tetragonal WTi15Pb16O48 [I4mm, tetragonal] | r2SCAN meta-GGA (remark: the magnetic order is undecided) | largest atom-resolved magnetic moment 0.20 μ_B | net magnetization 0.01 T | absolute spin polarisation at the Fermi level 31 % | energetic preference for ferromagnetism over the lowest-lying alternative ordering 0.0 meV per magnetic atom
Heusler GaTaNi2, (331) surface plane, spin-paired calculation | r2SCAN+rVV10 | specific surface energy 2.47 J/m2
tetragonal Al9ZrTb2 [P4/mmm, tetragonal], (113) surface plane | r2SCAN meta-GGA | work function φ 4.13 eV
orthorhombic Sc4C5 [Pbam, orthorhombic] | r2SCAN+rVV10 | heat of formation -0.57 eV/atom
La2TiO5 [Pnma] | DD-r2SCANH with spin-orbit coupling | calculated band gap 6.07 eV
Ba2Ti6O13 [C2/m] | r2SCAN meta-GGA | heat of formation -3.36 eV/atom
Ag2HgSnTe2S2 [P1] | r2SCAN+rVV10 | ρ_calc 6.24 g/cc | energy relative to the most stable decomposition products 61 meV/atom | cohesive energy Ec 2.92 eV/atom
tetragonal Y2PSe [I41/amd, tetragonal] | r2SCAN meta-GGA | cell volume per atom 23.4 Å³ per atom
Fe5Ni6Si [C2/m] | r2SCAN meta-GGA | largest atom-resolved magnetic moment 2.98 μ_B | net magnetization 1.57 T | absolute spin polarisation at the Fermi level 42 % | energetic preference for ferromagnetism over the lowest-lying alternative ordering 73 meV per magnetic atom
trigonal RuInBa2O6 [P-3m1, trigonal], (01-11) surface plane | r2SCAN meta-GGA (remark: may be polar) | specific surface energy 1.04 J/m2
cubic CoSbS [P213, cubic], Mg_i | the study of a defect (r2SCAN, against HSE06's band edges) | defect formation energy for a midgap Fermi level, minimized over the allowed atomic chemical potentials 5.88 eV | interstitial formation energy at mid-gap (elemental reference) 3.01 eV
vacancy-ordered double perovskite SnRb2Br6 | r2SCAN meta-GGA | bulk modulus B0 13 GPa [expt.: bulk modulus 13.3 GPa (Brillouin scattering / ultrasonics)]